First-principles data

When La2ZnO4 (Pnma) is calculated with HSE06, the computed E_g is 4.4 eV.
We ran a hydrogen-like model (on r2SCAN's band mass) on Zn on In's site in wurtzite InP (P63mc) (remark: a hydrogen-like estimate) and found that its energy separation between the deepest defect level and the nearest band edge is 0.06 eV and its E_A − E_V of the dopant is 0.06 eV.
We ran r2SCAN on Ni4Zn3Si (Im-3m) and found that its ΔE_f is -0.3 eV/atom.
When Ta2MoO6 (P-31m) is calculated with r2SCAN+U, the maximum magnetic moment on an individual atom is 1.86 Bohr magnetons, the magnetisation μ_0M is 0.00 T and the FM stabilisation energy against the most favourable competing order is -33 meV per magnetic atom.
When the (010) surface of Li2BeSiO4 (Pc) is calculated with r2SCAN, the surface energy γ is 0.8 J/m^2.
We ran RPBE on the (110) surface plane of Heusler AgAuZn2 and found that its hydrogen adsorption energy calculated with the RPBE functional is 0.28 eV, its E_ads of OH (RPBE) is -0.08 eV and its energy of adsorption of H minus that of OH using the Hammer–Hansen–Nørskov revised PBE (RPBE) functional is 0.36 eV.
We ran r2SCAN on WGeAs (C2/m) and found that its B_0 is 164 GPa.
We ran r2SCAN on Cs2SrTa2O7 (I4/mmm) and found that its magnetic moment per atom is 0.0 μB per atom.
When the (30-1) surface of Be2Si2As3P (C2) is calculated with r2SCAN (remark: on (30−1), nearest to As and Si), the DFT-r2SCAN reaction barrier for H2 dissociation from the adsorbed molecular precursor is 0.23 eV, the dissociative adsorption barrier of gas-phase H2 (r2SCAN) is 0.157 eV and the transition-state energy E_TS for dissociative adsorption of H2 (r²SCAN) is 0.16 eV.
When Ba2(O2)F2 (C2/m) is calculated with r2SCAN+rVV10, the ΔE_f is -3.2 eV/atom.
When LaYO2(O2) (C2/m) is calculated with r2SCAN, the D_calc is 5.43 g/cm^3 and the cohesive energy per atom is 6.34 eV/atom.
We ran HSE06+D3 on Hg3TeSe2 (Cc) and found that its ΔE_f is -0.2 eV/atom.
We ran the study of adsorption in the RPA (on RPBE's orbitals and structures) on the (001) surface plane of Ni4AuAl3 (P4/mmm) and found that its RPA site-preference energy of CO (top minus best other site) is -0.01 eV.
When La4N (Pm-3m) (spin-restricted) is calculated with r2SCAN, the computed E_g is 0.0 eV.
We ran r2SCANh on Rh2Ge (Pnma) and found that its maximum magnetic moment on an individual atom is 0.31 Bohr magnetons and its magnetisation μ_0M is 0.12 T.
We ran r2SCAN on the (118) surface plane of Ca2Pt7InP3 (I-4m2) and found that its surface energy γ is 1.2 J/m^2.
When Ag18Bi5WSe18 (P1) is calculated with r2SCAN, the magnetic moment per atom is 0.0 μB per atom.
When ordered CuGa0.5Al0.5SeS (C2) is calculated with DD-RSH-CAM with spin-orbit coupling, the computed DD-RSH-CAM minimum direct gap minus fundamental gap is 0.00 eV.
We ran r2SCAN on the (001) surface plane of LiPdCu (P4mm) and found that its surface energy γ is 1.0 J/m^2.
We ran r2SCAN+rVV10 on the (33-1) surface plane of Hg2ZnTe3 (Cc) and found that its surface energy γ is 0.3 J/m^2.
Experimentally, AgO (P21/c) has a band gap of 1.1 eV (upper end of a quoted experimental range). When AgO (P42/mmc) is calculated with r2SCAN, the computed E_g is 0.0 eV.
In experiments on PdTe (P63/mmc), the volume is 21.17 Å³/atom (diffraction) and the formation enthalpy is -37.7 kJ/mol (kotulskite, 298.15 K). When kotulskite (PdTe) (compare: mixture) is calculated with LDA, the volume in the local-density approximation is 20.53 Å^3/atom and the formation energy in the local density approximation is -0.379 eV/atom.
When an oxygen interstitial in Fe6GaB2 (Immm) is calculated with r2SCAN, the binding energy of a single interstitial O atom is 0.80 eV, the relaxation volume Ω_rel of an interstitial oxygen atom is 9.8 Å^3 and the difference in total cell magnetic moment (with minus without one interstitial O atom) is 0.85 Bohr magnetons.
When CdAlSbSe (R3m) is calculated with HSE06+D3, the computed E_g is 1.4 eV.